DFT results

Calculations on BeSiAs2 in No. 33 with DFT-PBEsol yield a volume of 18.7 Å³/atom.
Calculations on Sc2GeS in No. 194 with DFT-PBEsol yield a bulk modulus of 88 GPa.
With B1WC, we obtain for RbScZnBrCl5 in No. 1 (remark: doubtful: it includes the strain energy of another functional's geometry) a mixing energy relative to RbScZnBr6 and RbScZnCl6 in the P312 structure of 0.096 meV per atom.
With PET-OMAD-S (machine-learned potential), we obtain for Mg3MoAs4 (magnesium molybdenum arsenide) in No. 31 a volume of 25.8 Å³/atom.
Calculations on the Mg-Ta-Co compound MgTaCo2 in No. 123 (+0.8% biaxial strain in the (001) plane) with DFT-PBEsol yield a volume of 13.9 Å³/atom.
With DFT (LDA), we obtain for ruthenium diantimonide (RuSb2) in No. 58 (on the lattice of FeSb2) a calculated energy band gap of 0.00 eV. Experiment gives unstrained RuSb2 (marcasite, Pnnm) a band gap of 0.29 eV (single crystal, electrical resistivity).
Calculations on MgCdGa4O8 (magnesium cadmium gallium oxide) in No. 216 with DFT-PBEsol yield a lowest optical phonon frequency at Γ (imaginary shown as negative) of 130.2 1/cm, a mean clamped-ion dielectric constant of 4.144, an average lattice thermal conductivity at 300 K of 10.84 W m-1 K-1, an average lattice thermal conductivity of the isotopically pure crystal at 300 K of 10.97 W m-1 K-1, a long-wavelength refractive index n∞ averaged over polarisation directions of 2.036 and a linear birefringence (e-ray index minus o-ray index) of 0.000.
With DFT (LDA), we obtain for the Zr-Cu-Zn compound ZrCu2Zn in No. 225 a calculated energy band gap of 0.00 eV.